DFT results

[vdW-DF-cx] zinc blende ZnS: lattice parameter a = 5.373 angstrom [measured: a = 5.42 Å (zinc blende, 300 K)]
[GGA-PBEsol] trigonal In3 Pd2 (P-3m1, no. 164): formation energy = -0.50 eV per atom [measured: formation enthalpy = -285 kJ/mol (at 300 K, by direct drop calorimetry)]
[HSE] fayalite (Fe₂SiO₄): spin magnetic moment of Fe = 3.49 μB [measured: ordered moment = 4.4 μB (single crystal, for Fe, single-crystal neutron diffraction)]
[GGA-PBE] rock salt SrTe (Fm-3m, no. 225): calculated lowest direct bandgap = 2.50 eV [measured: smallest direct gap = 3.6 eV (optical spectroscopy)]